First-principles data

compound	space group	case	theory	remark	result	lab value
NaPbI3	Pm-3m	-	GW (G₀W₀@PBE)	-	calculated smallest direct gap 1.888 eV	-
Cd6S5Se	Cm	+3% biaxial strain in the (001) plane, other dimensions held	DFT (PBEsol)	-	mean in-plane stress, positive in tension 3.433 GPa	-
LiCd7	P-6m2	-	MACE-MPA-0 (machine-learned potential)	without LO-TO splitting	highest zone-center phonon 288 cm-1	-
HfMg$_2$O$_6$Sn	#146	-	SevenNet-0 (machine-learned potential)	-	shear modulus (Hill average) 79.20 GPa; Young's modulus (Hill average) 203.3 GPa; elastic constant C11 269.1 GPa; elastic constant C12 114.2 GPa; elastic constant C13 101.3 GPa; elastic constant C33 239.7 GPa	-
YSc2InN4	I4/mmm	-	PET-OMAD-S (machine-learned potential)	-	volume 12.4 Å³/atom	-
low quartz (O$_2$Si)	-	-	DFT (PBEsol)	without LO-TO splitting	highest zone-center phonon 1140 cm-1	highest zone-centre phonon = 1157 cm⁻¹ (1.5 K, infrared reflectivity fit)
Co$_3$GaNbTa	#187	-	PET-OMat-S (machine-learned potential)	-	shear modulus (Hill average) 84.89 GPa; Young's modulus (Hill average) 222.6 GPa; elastic constant C11 331.2 GPa; elastic constant C12 111.2 GPa; elastic constant C13 136.1 GPa; elastic constant C33 340.2 GPa	-
ordered In$_{0.75}$Ga$_{0.25}$Sb	#156	+4.5% equibiaxial strain in (0001)	PET-MAD-S 1.6 (machine-learned potential)	-	energy relative to the unstrained cell 37.04 meV/atom; mean in-plane stress, positive in tension 3.670 GPa	-
C15 HfNi$_2$	#227	-	optB88-vdW	-	volume 13.7 Å³/atom	volume = 13.72 Å³/atom (diffraction)
Li2BiNbO6	R3	-	DFT (PBE)	-	formation energy -1.87 eV/atom	-
BeSTeZn	#8	-	DFT (PBEsol)	-	calculated smallest direct gap 1.786 eV	-
3R-MoTe$_2$	#160	-	optB88-vdW	-	hole mass (harmonic mean over directions) 1.322 m_e	-
delta′-Al$_3$Li	#221	-0.75% [111] uniaxial strain	DFT (PBEsol)	-	lowest optical phonon at the zone centre (negative if imaginary) 214.1 cm⁻¹	-
As$_6$GaIn$_5$	#8	+3.6% equibiaxial strain in (001)	r2SCAN meta-GGA	-	lattice constant a 22.50 Å; lattice constant b 4.425 Å; lattice constant c 7.300 Å; density 5.222 g/cm³; mean distance to the nearest neighbour 2.605 Å; shortest distance from In to its first shell of neighbours 2.629 Å	-
LiO$_3$Sb	#148	-4.5% equibiaxial strain in (11$\bar{2}$0)	DFT (PBE)	-	electron effective mass 0.43 m_e	-
MoO$_6$Te	#127	10 GPa	HSE06@PBE	-	calculated smallest direct gap 2.378 eV	-
MoPN3	Amm2	-	MACE-MPA-0 (machine-learned potential)	-	formation energy -0.26 eV/atom	-
CSi	#156	ε = +3% along [0001], all other strain components zero	EDIP (force field)	-	energy relative to the unstrained cell 12.88 meV/atom; uniaxial stress, positive in tension 13.14 GPa	-
CdS$_2$Sn	#99	1 GPa	rev-vdW-DF2	-	lattice constant a 5.000 Å; lattice constant c 3.744 Å; density 5.239 g/cm³; mean distance to the nearest neighbour 2.642 Å; shortest distance from Sn to its first shell of neighbours 2.807 Å; longest distance from Sn to its first shell of neighbours 2.807 Å	-
Mg2PbAsBr3	P4/mmm	-	PET-OMat-S (machine-learned potential)	-	volume 28.3 Å³/atom	-
gamma-Ge$_3$N$_4$	#227	+1% equibiaxial strain in (111)	PET-OMat-S (machine-learned potential)	-	volume 10.4 Å³/atom	-
vacancy-ordered double perovskite Br$_6$Cs$_2$Sn	-	-	SevenNet-0 (machine-learned potential)	-	volume 39.2 Å³/atom	-
C$_2$SbTa	#160	-	DFT-LDA	doubtful: the cell is unstable against strain in DFT	elastic constant C11 222.2 GPa; elastic constant C12 83.77 GPa; elastic constant C13 6.41 GPa; elastic constant C33 37.94 GPa; elastic constant C44 -10.43 GPa	-
R8 Si	R-3	-	GFN1-xTB (tight binding)	-	shear modulus (Hill average) 44.66 GPa; Young's modulus (Hill average) 111.0 GPa; energy relative to the lonsdaleite structure 159.7 meV/atom; Poisson's ratio (Hill average) 0.242; Vickers hardness (empirical estimate) 6.744 GPa; longitudinal speed of sound in a polycrystal 7.485 km/s	Si (Fd-3m): shear modulus = 66.6 GPa (isotropic aggregate from single-crystal elastic constants), Poisson's ratio = 0.23 (substrate, approximate), microindentation hardness = 1150 kgf/mm², longitudinal speed of sound = 8.95 km/s (298 K, isotropic average from elastic moduli); Si (phase not stated): Young's modulus = 165 GPa (melt-infiltrated phase in composite matrix, nanoindentation)